Q: What does TM give for Ca<sub>2</sub>VO<sub>4</sub> in I4/mmm, #139?
A: The net magnetic moment is 0.1 μB per atom.

Task: estimate the M06-SX result for manganese aluminum in Pm-3m, #221 (+1.6% biaxial strain parallel to (110)).
Answer: net magnetic moment 1.8 μB per atom

Q: What does PBEsol give for CoIrAg in I4mm, #107 (same cell size and shape as CoNiAg)?
A: The net magnetic moment is 0.4 μB per atom.

Task: estimate the r²SCAN+SOC result for YCo<sub>2</sub>SiP in I4mm, #107.
Answer: net magnetic moment 0.3 μB per atom

Q: What does r²SCAN-L give for Sr2MnO4 in I4/mmm (+2.4% biaxial strain in the (100) plane) (remark: not the ground state)?
A: The net magnetic moment is 0.4 μB per atom.

Task: estimate the LDA result for NbMnRuIr in F-43m, #216 (-0.5% biaxial strain parallel to (111)).
Answer: net magnetic moment 1.2 μB per atom

Q: What does LDA give for MnAu2Ga in Fm-3m (+2.4% uniaxial strain along [110], other dimensions held)?
A: The net magnetic moment is 1.0 μB per atom.

Task: estimate the r²SCAN result for VCo in Pm-3m, #221 (same cell size and shape as VRu).
Answer: net magnetic moment 1.0 μB per atom

Q: What does LAK give for NaCrTiS4 in Cm (at 5 GPa)?
A: The net magnetic moment is 0.4 μB per atom.

Task: estimate the MS-B86bl result for TiV2MoO6 in R3 (-1.2% biaxial strain in the (11-20) plane) (remark: doubtful).
Answer: net magnetic moment 0.2 μB per atom

Task: estimate the PBEsol result for FeTaF<sub>6</sub> in Fm-3m, #225 (uniaxial ε_[001] = +2%, ε<sub>⊥</sub> = 0).
Answer: net magnetic moment 0.4 μB per atom

Task: estimate the LDA+U result for Sr<sub>2</sub>MnSnO<sub>6</sub> in I4/m, #87 (+1.2% biaxial strain parallel to (001)).
Answer: net magnetic moment 0.3 μB per atom

Task: estimate the TASK result for FeRh2In in P4/mmm (at 3 GPa).
Answer: net magnetic moment 1.2 μB per atom

Q: What does HSE03 give for MnAlH6 in R-3 (remark: doubtful: it relaxed to a cell whose proportions differ from the given one's by over 8%)?
A: The net magnetic moment is 0.5 μB per atom.

Q: What does BLYP+SOC give for PtNi<sub>5</sub> in P4/mmm, #123 (same cell size and shape as CoNi<sub>5</sub>)?
A: The net magnetic moment is 0.5 μB per atom.

Q: What does LDA give for MnCo<sub>2</sub>Sn in Fm-3m, #225?
A: The net magnetic moment is 1.3 μB per atom.
In the lab, MnCo2Sn (Fm-3m) shows a saturation moment per atom of 1.27 μB (saturation magnetisation).

Task: estimate the HSE06 result for Ca2CoO3 in P-3m1 (on the lattice of Ca2MnO3).
Answer: net magnetic moment 0.5 μB per atom

Task: estimate the MGGAC result for CrFeCoSn in F-43m, #216 (remark: doubtful: the cells may be in different spin or electronic states, so their differences needn't come from the stated change).
Answer: net magnetic moment 1.4 μB per atom

Task: estimate the LDA result for CrZrAs<sub>2</sub> in P-3m1, #164.
Answer: net magnetic moment 0.0 μB per atom

Q: What does r²SCAN give for MnFe<sub>2</sub>Si in Fm-3m, #225 (-1.6% biaxial strain parallel to (110))?
A: The net magnetic moment is 0.8 μB per atom.
In experiments on unstrained MnFe2Si (Fm-3m), the saturation moment per atom is 0.65 μB (magnetization).

Q: What does r²SCAN+rVV10 give for CrAl<sub>3</sub> in I4/mmm, #139 (remark: not the ground state)?
A: The net magnetic moment is 0.5 μB per atom.

Q: What does GAM give for CrCuSe<sub>4</sub> in P2/m, #10 (same cell size and shape as CrAuSe<sub>4</sub>)?
A: The net magnetic moment is 0.0 μB per atom.

Q: What does vdW-DF-cx give for NiZn4Cu2 in I4/mmm (on the lattice of NiAu4Cu2)?
A: The net magnetic moment is 0.0 μB per atom.

Q: What does LDA (VWN) give for HfNiPtPd in Pmmm, #47 (same cell size and shape as HfRhPtPd)?
A: The net magnetic moment is 0.0 μB per atom.